Benchmark for ThCu6 (Pnma)

Volume
- calculated, DFT (r2SCAN): 14.57 Å³/atom
- lab: 14.87 Å³/atom (diffraction)